PtAlCu2 in No. 119
functional: GGA-PBEsol
bulk modulus: 187 GPa

rock-salt YS in Fm-3m, at 1.5 GPa
functional: LDA
bulk modulus: 118 GPa
experimental value: YS (Fm-3m): bulk modulus 93 GPa (powder, high-pressure energy-dispersive XRD)

LuRu2Si2 in I4/mmm
functional: GGA-PBEsol
bulk modulus: 173 GPa

LiMg in No. 187
functional: GGA-PBEsol
bulk modulus: 26 GPa

IrRhAl2 in No. 123, 1/1 superlattice
functional: RPBE
bulk modulus: 203 GPa

CsCl-type BePd
functional: r²SCAN
bulk modulus: 187 GPa

PtAl5 in No. 123
functional: GGA-PBEsol
bulk modulus: 106 GPa

RuZr3N4 in No. 139
functional: GGA-PBEsol
bulk modulus: 275 GPa

Ga2AlNAs2 in No. 119
functional: GGA-PBEsol
bulk modulus: 91 GPa

delta′-LiAl3 in No. 221
functional: GGA-PBE
bulk modulus: 64 GPa

Al3NP2 in No. 44
functional: GGA-PBEsol
bulk modulus: 110 GPa

Sr2NBr in No. 166
functional: PET-OMAD-S (machine-learned potential)
bulk modulus: 48 GPa